RbLiClBr (space group R3m) by SevenNet-l3i5+D3(BJ) (machine-learned potential) -> lowest zone-center optical phonon frequency (negative if imaginary) 72.23 cm⁻¹
HfO2 (space group P42/nmc), (001) biaxial strain, ε∥ = -3.6%, ε⊥ = 0 by PBEsol (remark: without LO-TO splitting) -> highest optical phonon frequency at Γ 750 cm⁻¹ [measured: unstrained HfO2 (P21/c): highest zone-centre phonon = 773 cm⁻¹ (Raman scattering)]
η-Hf3N2 (space group R-3m), -1% biaxial strain in the (0001) plane by SevenNet-l3i5 (machine-learned potential) -> E_strain 3.113 meV/atom, mean in-plane stress (negative in compression) -3.641 GPa
MoReS3Se (space group P3m1) by PBE+D3(BJ) -> formation enthalpy -0.63 eV per atom
HfTaC2 (space group R-3m) by PBEsol -> formation enthalpy -0.89 eV per atom
Al3Co (space group Pm-3m), uniaxial [111] strain of +2.4% by LDA (remark: doubtful) -> average band velocity magnitude at EF 5.432 10⁵ m/s
As2GePb (space group R3m) by PET-OMAD-S+D3(BJ) (machine-learned potential) (remark: without LO-TO splitting) -> highest optical phonon frequency at Γ 281 cm⁻¹
ordered Sc0.8Al0.2N (space group R-3m), [11-20], [1-100] shear strain component = +2.4% by PBE -> E_strain 2.924 meV/atom, shearing stress (τ) 3.565 GPa
Bi2PbTe4, 2D sheet by PBEsol -> theoretical bandgap energy 0.98 eV
BiCa2 (space group I4/mmm) by PBE (remark: doubtful) -> C44 21.17 GPa, polycrystalline Poisson's ratio ν (Hill average) 0.205, longitudinal wave velocity of the polycrystalline aggregate 3.609 km s⁻¹, speed of sound (shear waves, polycrystal) 2.198 km s⁻¹, Debye temperature (elastic) 224.0 K
CdMg4SeTe4 (space group R-3m) by MACE-MPA-0 (machine-learned potential) -> lowest zone-center optical phonon frequency (negative if imaginary) 30.11 cm⁻¹
Al2As3Ga (space group P3m1) by revPBE+D3(BJ) -> electron band mass 0.09 m₀
ordered W0.5Mo0.5S2, 2D sheet by PBE -> conduction band minimum below the vacuum level 4.13 eV
face-centered cubic Ti by PBE -> bulk elastic modulus 108 GPa [measured: Ti (P63/mmc): bulk modulus = 105.1 GPa (300 K)]
Al2Li3 (space group R-3m), +3% (0001) biaxial strain by PBEsol -> DOS within ~0.2 eV of EF 0.207 states/eV per atom, E_strain 10.96 meV/atom, mean in-plane stress (negative in compression) 3.410 GPa
BiInO3 (space group Pnma), +3% (001) biaxial strain by PBE+D3 -> E_strain 15.47 meV/atom, mean in-plane stress (negative in compression) 5.558 GPa